DFT results

crystal & space group & case & theory & remark & electron affinity (EA) [eV] & experiment \\
\hline
pyrite-type CdS2 & Pa-3 & (001) surface, 6.3 Å film & GGA-PBE & - & 3.92 & - \\
In2SeS & R3m & sheet, 1 layer & r2SCAN+D3(BJ) & doubtful & 4.27 & - \\
PbSb$_{2}$Te$_{4}$ & - & two-dimensional crystal & GGA-PBE & - & 4.42 & - \\
hexagonal-diamond germanium & P6$_{3}$/mmc, hexagonal & (10$\bar{1}$1)-oriented surface, H-terminated 10.7 Å slab & GGA-PBEsol & - & 3.75 & - \\
BiSbSeTe2 & - & sheet & r2SCAN+D3(BJ) & - & 4.30 & - \\
gallium(III) nitride & - & (10$\bar{1}$0)-oriented surface, film thickness 13.9 Å & GGA-PBEsol & - & 4.31 & electron affinity = 4.06 eV ((10-10) face, scanning tunnelling spectroscopy in vacuum) \\
α-quartz BeF2 & P3121 & (0001) surface, 12.2 Å film & PW91 & - & 2.51 & - \\
Zn$_{2}$PI & R3m, rhombohedral & (11$\bar{2}$0)-oriented surface, film thickness 8.1 Å & HSE06@PBE & - & 3.15 & - \\
vacancy-ordered double perovskite Cs2SnCl6 & Fm-3m & (110) surface, 14.6 Å film & HSE06@PBE & - & 4.17 & - \\
ordered W$_{0.5}$Mo$_{0.5}$S$_{2}$ & C2/m, monoclinic & two-dimensional crystal, 1-layer-thick film & HSE06@PBE & - & 3.60 & - \\
As1 Br1 Cd2 & R3m & 2D sheet, number of layers: 1 & HSE06 hybrid DFT & doubtful & 4.23 & - \\
In$_{2}$GaAlSb$_{4}$ & Cm, monoclinic & (010)-oriented surface, film thickness 9.1 Å & PW91 & - & 3.71 & - \\
HgTiO$_{2}$Cl$_{2}$ & - & two-dimensional crystal & DFT-LDA & doubtful & 6.01 & - \\
ordered Cd$_{0.5}$Mg$_{0.5}$Cl$_{2}$ & C2/m, monoclinic & two-dimensional crystal, 5-layer slab & DFT-LDA & - & 4.32 & - \\
ordered WTe$_{1.5}$S$_{0.5}$ & Cm, monoclinic & two-dimensional crystal, 1-layer-thick film & HSE06@PBE & - & 3.34 & - \\
α-tin(II) sulfide & - & (010)-oriented surface, film thickness 10.1 Å & GGA-PBE & - & 4.18 & SnS (Pnma): electron affinity = 3.65 eV (single crystal, 300 K, XPS and IPES) \\
In$_{2}$GaAl$_{2}$As$_{5}$ & R3m, rhombohedral & (11$\bar{2}$0)-oriented surface, film thickness 6.2 Å & DFT-LDA & - & 4.93 & - \\
Zn$_{5}$S$_{2}$Se$_{2}$Te & I$\bar{4}$m2, tetragonal & (100)-oriented surface, film thickness 6.1 Å & GGA-PBE & - & 3.74 & - \\
reidite (zirconium orthosilicate) & - & (001)-oriented surface, film thickness 8.0 Å & PBE+rVV10L & - & 3.40 & - \\
InGaS$_{3}$ & C2/m, monoclinic & (100)-oriented surface, film thickness 8.0 Å & HSE06 hybrid DFT & - & 4.88 & - \\
BaMg$_{2}$Sb$_{2}$ & P$\bar{3}$m1, trigonal & (10$\bar{1}$1)-oriented surface, film thickness 7.4 Å & GGA-PBE & - & 3.55 & - \\
caesium calcium bromide & P6$_{3}$/mmc, hexagonal & (10$\bar{1}$0)-oriented surface, film thickness 20.0 Å & r2SCAN meta-GGA & - & 1.50 & - \\
zinc metastannate & C2/m, monoclinic & (100)-oriented surface, film thickness 10.4 Å & HSE06@PBE & - & 4.93 & - \\
indium(I) iodide & Cmcm, orthorhombic & (100)-oriented surface, film thickness 7.1 Å & GGA-PBEsol & - & 3.70 & - \\
rutile HfO2 & P42/mnm & (001) surface, 14.6 Å film & HSE06@PBE & - & 1.64 & HfO2 (phase not stated): electron affinity = 2.7 eV \\
PtS2 & P-3m1 & sheet, 1 layer & HSE06 hybrid DFT & - & 4.37 & - \\
AlTaO4 & - & (001) film, about 10 Å thick, with Te for the outermost O & optB88-vdW & - & 4.39 & - \\
ordered GaAs$_{0.5}$Sb$_{0.5}$ & P3m1, trigonal & (11$\bar{2}$0)-oriented surface, film thickness 4.2 Å & GGA-PBE & - & 3.73 & - \\
gallium(II) selenide & - & neutral Se vacancy (V$_\text{Se}$) in a sheet, 64 atoms per supercell & GGA-PBEsol & - & 4.51 & - \\
rhombohedral indium sesquioxide & - & (0001)-oriented surface, film thickness 4.8 Å & HSE06 hybrid DFT & - & 3.90 & In2O3 (Ia-3): electron affinity = 4.5 eV \\
Hf$_{2}$ZrSe$_{6}$ & R$\bar{3}$, rhombohedral & two-dimensional crystal, 1-layer-thick film & HSE06@PBE & - & 4.64 & - \\
KLi$_{2}$PS$_{4}$ & I$\bar{4}$2m, tetragonal & (100)-oriented surface, film thickness 16.3 Å & HSE06@PBE & - & 3.06 & - \\